- HfSiO4 (hafnium orthosilicate) (space group F-43m), Bi incorporated on the Hf sublattice (Bi_Hf), 1 in 4: DFT-PBEsol (remark: doubtful) substitution energy 8.6 eV
- Al9 Nb3 Ti4 (space group P4/mmm), Hf incorporated on the Ti sublattice (Hf_Ti) (site 2 of 3), 1 in 8: optB88-vdW density of states within about 0.4 eV of the Fermi level 0.626 states/eV per atom
- Hf1 Se6 Zr2 (space group R-3), sheet, 1 layer: r²SCAN+D3(BJ) cleavage energy 0.3 J/m2
- WSSe (space group P-6m2), neutral Se vacancy, 24-atom cell: PBE0@PBE theoretical widest gap near the Fermi level 1.906 eV, theoretical gap between filled and empty levels 1.906 eV; vs expt.: WSSe (P3m1): optical gap = 1.84 eV (film, 1 layer, photoluminescence band centre)
- Pt2Si (space group P31m): SCAN density of states within about 0.4 eV of the Fermi level 0.182 states/eV per atom
- 3C-elemental silver: DFT (LDA) Poisson's ratio (Hill average) 0.371, longitudinal speed of sound in a polycrystal 4.125 km/s, transverse speed of sound in a polycrystal 1.867 km/s, elastic Debye temperature 248.2 K; vs expt.: Poisson's ratio = 0.36 (polycrystalline average), longitudinal speed of sound = 3704 m/s (293 K), transverse speed of sound = 1600 m/s, Debye temperature = 210 K (calorimetric, from specific heat at very low temperatures)
- Pb1 S1 Se2 Sn2 (10-10) (space group P-3m1), 7.3 Å film: DFT-PBE electron affinity 4.3 eV
- Al5 Ga3 S2 Se3 Te3 (space group Pm): PET-OMAD-S+D3(BJ) (machine-learned potential) volume 24 Å³/atom